{"formula": "Zn4S2SeTe", "sg": "P1", "case": "P1 order with 54% unlike pairs", "xc": "DFT (PBEsol)", "calculated band gap [eV]": 0.84}
{"formula": "Y₂Ni₈GaAl", "sg": "Cmmm", "xc": "DFT (PBE)", "remark": "doubtful: it includes the strain energy of another functional's geometry", "formation energy [eV/atom]": -0.50}
{"formula": "Ta₂TiC₃", "sg": "Immm", "case": "biaxially strained by -1% in the (010) plane", "xc": "DFT (PBE)", "lattice constant a [Å]": 3.104, "lattice constant b [Å]": 4.451, "lattice constant c [Å]": 9.312, "density [g/cm³]": 11.51, "mean distance to the nearest neighbour [Å]": 2.181, "shortest distance from Ti to its first shell of neighbours [Å]": 2.176}
{"formula": "CdHgBe₃Se₅", "sg": "Imm2", "xc": "PET-MAD-S 1.6 (machine-learned potential)", "lowest optical phonon at the zone centre (negative if imaginary) [cm⁻¹]": 30.15}
{"formula": "Be₁₂Mn", "sg": "I4/mmm", "xc": "r2SCAN+rVV10", "density of states within about 0.4 eV of the Fermi level [states/eV per atom]": 0.164, "spin polarisation near the Fermi level [%]": -14.49, "largest spin moment on one atom [μB]": 2.639}
{"formula": "ScGaN2", "sg": "P-6m2", "xc": "DFT (PBEsol)", "density [g/cm³]": 4.894, "mean distance to the nearest neighbour [Å]": 2.041, "lattice constant a [Å]": 3.535, "lattice constant c [Å]": 4.473, "mean distance from the Ga site to its 5 nearest neighbours [Å]": 2.119}
{"formula": "TaSbO5", "sg": "P2/m", "xc": "DFT (PBEsol)", "bulk modulus [GPa]": 149}
{"formula": "Janus SnSSe", "sg": "P3m1", "case": "+2.4% uniaxial deformation along [11-20]", "xc": "PBEsol+D3", "remark": "doubtful: the gap is so narrow that the bands may be inverted", "hole mass (harmonic mean over directions) [m_e]": 0.515}
{"formula": "rocksalt ZrN", "sg": "Fm-3m", "xc": "DFT (PBE)", "volume [Å³/atom]": 12.1, "experiment": "volume 11.99 Å³/atom (diffraction)"}
{"formula": "LiSbO₂", "sg": "P3m1", "case": "under 2 GPa", "xc": "WC", "calculated band gap [eV]": 0.99}
{"formula": "SnGeSi₂O₈", "sg": "C2", "case": "+0.8% uniaxial deformation along [100]", "xc": "PBE+D3(BJ)", "electron effective mass [m_e]": 0.56}
{"formula": "omega-phase Zr", "xc": "DFT (PBEsol)", "density of states within about 0.2 eV of the Fermi level [states/eV per atom]": 0.989, "mean Fermi velocity [10⁵ m/s]": 3.327}